Simulation summary

1. (100) HfWS4 surface in P21, No. 4, 11.3 Å slab: WC ionization energy 4.91 eV
2. (100) SrSeO4 surface in Cmcm, No. 63, 11.2 Å slab: TASK ionization energy 7.82 eV
3. Y2CI2 in P-3m1, No. 164, nanosheet, number of layers: 3: optB88-vdW ionization energy 5.36 eV
4. In4Se3S in Pm, sheet, 2 layers: SCAN+rVV10 (remark: doubtful) ionization energy 5.90 eV
5. (11-20) LaAgSeTe surface in R-3m, No. 166, 9.5 Å slab: DFT-PBEsol ionization energy 4.64 eV
6. MgI2 in R-3m, No. 166, nanosheet, thickness 1 layer: r2SCAN+rVV10 ionization energy 6.73 eV
7. (0001) hexagonal HoH3O3 surface, 3.5 Å slab: DFT-HSE06 ionization energy 6.75 eV
8. (001) K2IrCl2Br4 surface in C2/m, No. 12, 5.8 Å slab: DFT-HSE06 ionization energy 6.79 eV
9. GeSi2 in I41/amd, (110) surface, 8.3 Å film, hydrogen-capped: HISS ionization energy 5.64 eV
10. BaVN3 in Cmcm, (100) surface, 4.2 Å film: MS0 ionization energy 2.60 eV
11. (100) Fr2SnI4 surface in I4/mmm, No. 139, 12.3 Å slab: DFT-r2SCAN ionization energy 4.77 eV
12. (100) CsNa2CuS2 surface in I4/mmm, No. 139, 4.9 Å slab: HSE12 ionization energy 4.18 eV
13. ScOBr, nanosheet: DFT-HSE06 ionization energy 8.10 eV
14. (100) Pb3SnSe4 surface in I4/mmm, No. 139, 12.1 Å slab: DFT-HSE06 ionization energy 4.44 eV
15. FrLiZnPo2 in I-4m2, (100) surface, 6.8 Å film: SG4 ionization energy 3.79 eV
16. HfPtS3Se in Pm, No. 6, nanosheet, number of layers: 2: DFT (LDA) (remark: doubtful) ionization energy 6.29 eV
17. (110) K2Li2SnTe4 surface in Fmm2, No. 42, 4.3 Å slab: DFT-PBEsol ionization energy 5.24 eV
18. (001) KTlCl4 surface in I41/a, No. 88, 3.8 Å slab: DFT-PBEsol ionization energy 7.81 eV
19. (10-11) NaMnCl3 surface in R-3, No. 148, 10.8 Å slab: DFT-PBEsol ionization energy 5.20 eV
20. (100) Cs2MgBr4 surface in I4/mmm, No. 139, 13.4 Å slab: DFT-HSE06 ionization energy 6.17 eV
21. (010) BaVSn2F8 surface in P-1, No. 2, 16.5 Å slab: DFT-PBEsol ionization energy 2.69 eV
22. (101) rutile SnO2 surface in P42/mnm, No. 136, 8.0 Å slab: HSE12 ionization energy 8.59 eV [measured: SnO2 (rutile, P42/mnm): ionisation energy = 8.5 eV]
23. (110) half-Heusler TiRhSb surface, 4.3 Å slab: DFT (LDA) ionization energy 4.54 eV
24. GaCl in C2/m, No. 12, nanosheet, number of layers: 2: r2SCAN+D3(BJ) ionization energy 4.85 eV
25. Mg2ZnO3 in Cmmm, (010) surface, 12.7 Å film: N12-SX ionization energy 4.96 eV
26. (11-20) K3Na3Bi2 surface in P3m1, No. 156, 14.1 Å slab: DFT-PBEsol ionization energy 2.74 eV
27. (11-20) BeCdSSe surface in P3m1, No. 156, 13.3 Å slab: DFT-HSE06 ionization energy 5.69 eV
28. (100) Li2SrAsH surface in Cmcm, No. 63, 4.2 Å slab: SG4 ionization energy 3.36 eV
29. (010) Cd5S3Se2 surface in Imm2, No. 44, 10.5 Å slab: DFT-PBEsol ionization energy 5.80 eV
30. (110) KAg3Te2 surface in C2/m, No. 12, 8.6 Å slab: DFT-PBEsol ionization energy 3.97 eV
31. (11-20) Ga2Al2NP3 surface in P3m1, No. 156, 5.5 Å slab: PBEsol+D3 ionization energy 5.45 eV
32. (110) Ge2Si3 surface in C2/c, No. 15, 9.4 Å layer with hydrogen surface passivation: DFT-HSE06 ionization energy 5.12 eV